DFT results

compound; space group; case; observed; theory; remark; result
Na3OCl; Pm-3m; S substituting for Cl, 1 in 8; -; PBE0; doubtful: the k-mesh, or the interpolation on it, may be too coarse; "calculated largest E_g near the Fermi energy 3.143 eV; calculated electronic gap between occupied and empty levels 1.154 eV"
rhombohedral ordered CdS₀.₆Se₀.₄; R3m, #160; neutral sulfur vacancy (site 2 of 3), 30-atom cell; -; PBE0@PBE; -; "calculated largest E_g near the Fermi energy 2.289 eV; calculated electronic gap between occupied and empty levels 2.289 eV"
rhombohedral ordered RbO₃I₀.₅Br₀.₅; R3m, #160; -; -; HSEsol; -; "calculated largest E_g near the Fermi energy 4.362 eV; calculated electronic gap between occupied and empty levels 4.362 eV"
hexagonal RbMgBO₃; P6₃/mmc, #194; germanium at the boron position, 1 in 6; -; HSE06@PBE; -; "calculated largest E_g near the Fermi energy 2.540 eV; calculated electronic gap between occupied and empty levels 2.089 eV; cell spin magnetic moment 1 μB; maximum local spin moment 0.194 μB"
monoclinic ordered Ge₀.₅Si₀.₅O₂; P2₁, #4; -; -; PBE; -; "calculated largest E_g near the Fermi energy 3.978 eV; calculated electronic gap between occupied and empty levels 3.978 eV"
4H-carborundum; -; -; band gap 3.28 eV (4H, 300 K); HSE06; -; "calculated largest E_g near the Fermi energy 3.188 eV; calculated electronic gap between occupied and empty levels 3.188 eV"
tetragonal ZrVF₆; I4/mmm, #139; neutral zirconium-on-vanadium antisite, 32-atom cell; -; r2SCAN; doubtful; calculated largest E_g near the Fermi energy 0.800 eV
monoclinic Ge₂SiN₄; P2₁/m, #11; oxygen at the nitrogen position (site 3 of 4), 1 in 16; -; r2SCAN; -; "calculated largest E_g near the Fermi energy 2.246 eV; calculated electronic gap between occupied and empty levels 0.000 eV"
HfS2; P63mc; neutral H interstitial, 24-atom cell; undoped HfS2 (CdI2-type layered hexagonal, P-3m1): band gap 2.01 eV (single crystal, 300 K, optical absorption); PBE+D3(BJ); -; "calculated largest E_g near the Fermi energy 0.764 eV; calculated electronic gap between occupied and empty levels 0.000 eV"
tetragonal ordered ZrGe₀.₅Si₀.₅O₄; I4̄, #82; neutral oxygen vacancy (next to 1 Si), 24-atom cell; -; PBE0@PBE; -; "calculated largest E_g near the Fermi energy 4.122 eV; calculated electronic gap between occupied and empty levels 4.122 eV"
monoclinic ordered WSe₁.₅Te₀.₅; Cm, #8; -; -; PBE; -; "calculated largest E_g near the Fermi energy 0.820 eV; calculated electronic gap between occupied and empty levels 0.820 eV"
CdZnS2; P3m1; -; -; HSE06@PBE; -; "calculated largest E_g near the Fermi energy 2.446 eV; calculated electronic gap between occupied and empty levels 2.446 eV"
monoclinic Pb₃SSe₂; C2/m, #12; gallium at the lead position (site 2 of 2), 1 in 15; -; PBE; -; "calculated largest E_g near the Fermi energy 0.230 eV; calculated electronic gap between occupied and empty levels 0.000 eV"
monoclinic Ga₂Al₄PAs₅; Cm, #8; neutral arsenic-on-aluminum antisite (site 4 of 4), 36-atom cell; -; HSE06@PBE; -; "calculated largest E_g near the Fermi energy 0.717 eV; calculated electronic gap between occupied and empty levels 0.717 eV"
MgPbO2; P4/nmm; neutral Mg-on-Pb antisite, 32-atom cell; -; PBEsol; -; "calculated largest E_g near the Fermi energy 2.029 eV; calculated electronic gap between occupied and empty levels 2.029 eV"
cubic perovskite barium zirconium oxide; -; arsenic at the oxygen position, 4.17% As; undoped BaZrO3 (cubic perovskite, Pm-3m): band gap 4.76 eV (UV-visible transmittance); PBE0@PBE; doubtful; calculated largest E_g near the Fermi energy 1.823 eV